First-principles data

AlBNP in P3m1 was studied in r²SCAN+rVV10, where its density of states within about 0.4 eV of the Fermi level equals 0.135 states/eV per atom.
Cu8Ni2IrRu in I4/mmm was studied in HSE, where its density of states within about 0.4 eV of the Fermi level equals 0.469 states/eV per atom.
C13H6Te12 in P-1 was studied in TM, where its density of states within about 0.4 eV of the Fermi level equals 0.111 states/eV per atom.
In2Pt12ZrHf in I4/mmm was studied in HSE12s, where its density of states within about 0.4 eV of the Fermi level equals 0.387 states/eV per atom.
Within OFR2, Al5IrCoTa in P1 is found to have a density of states within about 0.4 eV of the Fermi level of 0.466 states/eV per atom.
Al5NiCoTi4 in Pm (-2% biaxial strain parallel to (010)) was studied in HISS, where its density of states within about 0.4 eV of the Fermi level equals 0.325 states/eV per atom and its mean in-plane stress, positive in tension equals -6.175 GPa.
GaFe2C in P-6m2 ((10-10)-plane biaxial strain: -3%, cell clamped out of plane) was studied in HSE, where its density of states within about 0.4 eV of the Fermi level equals 0.215 states/eV per atom and its largest spin moment on one atom equals 1.820 μB.
Nb2SSeTe2 in P3m1 (ordering with P3m1 symmetry, 27% of pairs unlike) was studied in r²SCAN, where its density of states within about 0.4 eV of the Fermi level equals 0.766 states/eV per atom.
Within GGA-PBEsol, Zn2NiIr2OsTa2 in C222 (P-4m2 site ordering) is found to have a density of states within about 0.4 eV of the Fermi level of 0.450 states/eV per atom.
AlZnSr6 in Fmmm was studied in vdW-DF-cx, where its density of states within about 0.4 eV of the Fermi level equals 0.927 states/eV per atom.
Within optB88-vdW, CoMnO4 in P21 (remark: doubtful) is found to have a density of states within about 0.4 eV of the Fermi level of 0.521 states/eV per atom, a spin polarisation near the Fermi level of 70.15 % and a largest spin moment on one atom of 2.673 μB.
Within GGA-PBEsol, Ga5Mn2 in P4/mbm is found to have a density of states within about 0.4 eV of the Fermi level of 0.454 states/eV per atom, a spin polarisation near the Fermi level of -21.37 % and a largest spin moment on one atom of 2.077 μB. Experiment gives Ga5Mn2 (P4/mbm) an ordered moment of 1.777 μB (for Mn, neutron diffraction).
VMo3Se3Te5 in P3m1 (at 3 GPa) was studied in r²SCAN+rVV10, where its density of states within about 0.4 eV of the Fermi level equals 0.148 states/eV per atom, its spin polarisation near the Fermi level equals -6.82 % and its largest spin moment on one atom equals 1.053 μB.
Within r²SCAN+rVV10, Pt3VS8 in C2/m is found to have a density of states within about 0.4 eV of the Fermi level of 0.305 states/eV per atom, a spin polarisation near the Fermi level of 53.81 % and a largest spin moment on one atom of 1.408 μB.
In3AuPd5 in P63/mcm (at 2.5 GPa) was studied in r²SCAN+SOC, where its density of states within about 0.4 eV of the Fermi level equals 0.341 states/eV per atom.
CuInO in P21/m (at 3 GPa) was studied in GGA-PBEsol, where its density of states within about 0.4 eV of the Fermi level equals 0.184 states/eV per atom.
SnY4PTe2 in Imma (ordering with C2/m symmetry, 46% of pairs unlike) was studied in r²SCAN+SOC, where its density of states within about 0.4 eV of the Fermi level equals 0.303 states/eV per atom.
CdZn4Lu6Si in Cmmm was studied in GGA-PBEsol, where its density of states within about 0.4 eV of the Fermi level equals 0.641 states/eV per atom, its shear modulus (Hill average) equals 40.50 GPa, its Young's modulus (Hill average) equals 103.2 GPa, its Poisson's ratio (Hill average) equals 0.275, its longitudinal speed of sound in a polycrystal equals 3.644 km/s and its transverse speed of sound in a polycrystal equals 2.032 km/s.
Within DFT-LDA, Pb5Si8C in R3m is found to have a density of states within about 0.4 eV of the Fermi level of 0.405 states/eV per atom.
Ni3CoTi4Si4 in Pm (-1.5% [010] uniaxial strain) was studied in GGA-PBEsol, where its density of states within about 0.4 eV of the Fermi level equals 0.642 states/eV per atom, its energy relative to the unstrained cell equals 1.719 meV/atom and its uniaxial stress, positive in tension equals -2.815 GPa.
Within r²SCAN, Ga2Nb4BC in P-3m1 is found to have a density of states within about 0.4 eV of the Fermi level of 0.347 states/eV per atom and an energy relative to the P-31m order of 14.46 meV/atom.
Within GGA-PBEsol, ZrTiSi4 in P-1 (+3% shear strain between [100] and [010]) is found to have a density of states within about 0.4 eV of the Fermi level of 0.299 states/eV per atom, an energy relative to the unstrained cell of 3.923 meV/atom and a shear stress of 2.740 GPa.
Within DFT-LDA, Zn4CuRh3 in Cmcm is found to have a density of states within about 0.4 eV of the Fermi level of 0.340 states/eV per atom.
Sc3As2Te in P63/mmc was studied in r²SCAN, where its density of states within about 0.4 eV of the Fermi level equals 0.308 states/eV per atom.